rVV10 predicts that monoclinic C26H20N2O4Se4 (space group C2/c, no. 15) has a formation energy from the elements of -0.14 eV per atom. r2SCAN+rVV10 gives Zr2FeGaC (space group P4/mmm) (remark: not the ground state) a mean atomic volume of 15.7 Å³ per atom. r2SCAN gives orthorhombic In2Se (space group Fmm2, no. 42) (at 3 GPa) (remark: doubtful: it relaxed to a cell whose proportions differ from the given one's by over 8%) a N(E) within ~0.2 eV of EF of 0.341 states/eV per atom and a mean Fermi speed of 7.533 10⁵ m/s. Measurements on unstrained ZnPo (F-43m) find a volume of 31.39 Å³/atom (diffraction). r2SCAN0 predicts that hexagonal ZnPo (space group P63mc, no. 186) (+1% biaxial strain in the (0001) plane) has a mean atomic volume of 31.7 Å³ per atom. PBEsol predicts that IrAl5 (space group P4/mmm) has a mean atomic volume of 15.4 Å³ per atom. Stillinger-Weber (force field) predicts that trigonal Zn4Cd2SeTe5 (space group P3m1, no. 156) has a compression modulus of 51 GPa. TPSSh gives CsLi3Ta4Se12 (space group Im-3) a strong optical absorption onset E_onset at 10 μm⁻¹ of 0.236 eV, an optical reflectivity at a wavelength of 589 nm of 50.53 %, an index of refraction n for 589 nm light of 3.458, an imaginary part of the refractive index at 589 nm of 2.844, an index of refraction n for 193 nm light of 2.013 and an imaginary part of the refractive index at 193 nm of 0.968. PET-OMat-S (machine-learned potential) gives Fe4Pd4Co5 (space group I4/m) (remark: without LO-TO splitting) an ω_max(Γ) of 252 cm-1. PBEsol predicts that Mo2V2C3 (space group R3m) has a N(E) within ~0.2 eV of EF of 0.572 states/eV per atom. r2SCAN+D3(BJ) predicts that monoclinic S (space group P21/c, no. 14) (-2.4% biaxial strain in the (100) plane) has a first-shell S bond distance (max.) of 2.195 Å and an εzz (z normal to the (100) plane) of 2.759 %. RS-DDH predicts that orthorhombic ordered Ga0.25Al0.75P (space group Amm2, no. 38) has a calculated smallest direct gap of 2.251 eV. r2SCAN predicts that hexagonal CuPtBa2Sb2 (space group P-6m2, no. 187) (-3% biaxial strain in the (0001) plane) has an a-axis lattice constant of 4.433 Å, a c lattice constant of 10.03 Å, a D_calc of 7.556 g/cm^3, an average nearest-neighbor distance ⟨dNN⟩ of 2.895 Å, a shortest Cu–neighbor distance in the first coordination shell of 2.559 Å and a first-shell Cu bond distance (max.) of 2.559 Å. PET-OMat-S (machine-learned potential) gives rhombohedral ordered Zn0.5Hg0.5S0.25Se0.75 (space group R3m, no. 160) a single-crystal elastic constant C44 of 16.08 GPa, a VRH Poisson's ratio of 0.331, a longitudinal wave velocity of the polycrystalline aggregate of 3.410 km s⁻¹, a transverse acoustic velocity vT in polycrystalline form of 1.715 km s⁻¹ and a Debye characteristic temperature from elastic data of 192.9 K. GW (G0W0@r2SCAN) predicts that orthorhombic ordered Hf0.75Ti0.25O2 (space group Cmmm, no. 65) has a calculated smallest direct gap of 3.206 eV. PET-OMat-S (machine-learned potential) gives orthorhombic AgGe2As3 (space group Imm2, no. 44) a mean atomic volume of 25.0 Å³ per atom. HSE06+D3 gives orthorhombic ClF5 (space group Cmc21, no. 36) (remark: doubtful: two programs disagree under rev-vdW-DF2) an a-axis lattice constant of 6.216 Å, a b-axis length of 7.282 Å and a c lattice constant of 7.648 Å. PET-MAD-S 1.6 (machine-learned potential) gives rhombohedral AlGaIn5N7 (space group R3m, no. 160) (-1.5% uniaxial strain along [0001]) a mean atomic volume of 11.4 Å³ per atom. HSE06@PBE gives Y4SiO8 (space group C2/m) (at 1.5 GPa) a calculated energy band gap of 5.19 eV. r2SCAN+rVV10 predicts that monoclinic Al5Ru2Ti (space group P2/m, no. 10) (on the lattice of TiNi2Al5) has a N(E) within ~0.2 eV of EF of 0.670 states/eV per atom. SCAN0 predicts that monoclinic C4H7BrINS2 (space group Cc, no. 9) has a calculated smallest direct gap of 4.552 eV. PBEsol predicts that C4Si (space group R3m) (-1.2% uniaxial strain along [0001]) has a directionally averaged hole effective mass (harmonic mean) of 0.555 m_e, an E_strain of 2.910 meV/atom and a uniaxial stress (tension positive) of -10.23 GPa. r2SCAN+rVV10 predicts that ScGeSbS4 (space group R3m) (on the lattice of ScGeSbSe4) has an average nearest-neighbor distance ⟨dNN⟩ of 2.603 Å and a first-shell ⟨d⟩ at the S site of 2.693 Å. r2SCAN predicts that rhombohedral Mg3BeS2Se2 (space group R3m, no. 160) has a single-crystal elastic constant C33 of 118.9 GPa, a single-crystal elastic constant C44 of 17.32 GPa, a VRH Poisson's ratio of 0.336, a longitudinal wave velocity of the polycrystalline aggregate of 5.630 km s⁻¹, a transverse acoustic velocity vT in polycrystalline form of 2.800 km s⁻¹ and a Debye characteristic temperature from elastic data of 333.2 K. When SiC (3-layer polytype, F-43m) is measured, the highest zone-centre phonon is 795 cm⁻¹ (Raman). PBEsol gives 2H-SiC (started as wurtzite) (remark: without LO-TO splitting) an ω_max(Γ) of 826 cm-1.